First-principles data

## rhombohedral Sc2Se2Te [R3m]
HSE results
calculated energy band gap: 1.0 eV

## orthorhombic MgSc2 [Cmcm]
r2SCAN+SOC results
density of electronic states g(E) within roughly 0.2 eV on either side of the Fermi level: 1.313 states/eV per atom

## rutile-type ZrO2 [P42/mnm]
rigid-ion Morse (force field) results
volume per atom: 13 Å³ per atom
lab value: ZrO2 (P21/c): volume = 11.88 Å³/atom (diffraction)

## monoclinic LiO [C2/m], -3.6% strain along [010], no Poisson relaxation
GGA-PBEsol results
calculated E_g^dir: 2.766 eV
lab value: unstrained LiO (P63/mmc): optical gap = 3.0 eV (powder, 295 K, UV/Vis diffuse reflectance)

## tetragonal Hf2O [P42/mnm]
GGA-PBEsol results
c-axis resistivity–mean free path product: 13.90 10⁻¹⁶ Ω m²

## tetragonal ZrKCs2OH5 [I4mm], +1% uniaxial deformation along [100]
r²SCAN results
volume per atom: 21 Å³ per atom

## tetragonal Al4Co6NbTa [I4/mmm], -1.5% (001) biaxial strain
HSEsol results
density of electronic states g(E) within roughly 0.4 eV on either side of the Fermi level: 0.310 states/eV per atom
strain energy per atom: 7.635 meV atom⁻¹
direction-averaged in-plane stress σ_ip (positive for tension): -7.085 GPa

## orthorhombic In3Nb5 [Cmmm]
HSE12s results
volume per atom: 19 Å³ per atom

## tetragonal Mn2La2O3S2 [I4/mmm], cell parameters taken from La2Fe2O3S2
PET-OMat-S (machine-learned potential) results
remark: without LO-TO splitting
maximum zone-center phonon frequency (no LO-TO splitting): 553 cm-1

## Ag3PO4 [P-3m1], -0.5% uniaxial strain along [11-20]
DD-PBE0 results
calculated E_g^dir: 3.116 eV

## tetragonal PtLuGe3 [I4mm], cell parameters taken from LaPtGe3
GGA-PBEsol results
density of electronic states g(E) within roughly 0.2 eV on either side of the Fermi level: 0.313 states/eV per atom
polarization-averaged intraband plasma energy: 4.773 eV
Drude plasma frequency for light polarized in the basal plane: 5.447 eV
c-axis Drude plasma frequency: 3.000 eV
directionally averaged resistivity–mean free path product: 17.55 10⁻¹⁶ Ω m²
ρλ figure of merit for basal-plane transport: 13.90 10⁻¹⁶ Ω m²

## hexagonal SnCu [P6/mmm]
HSE03 results
calculated energy band gap: 0.0 eV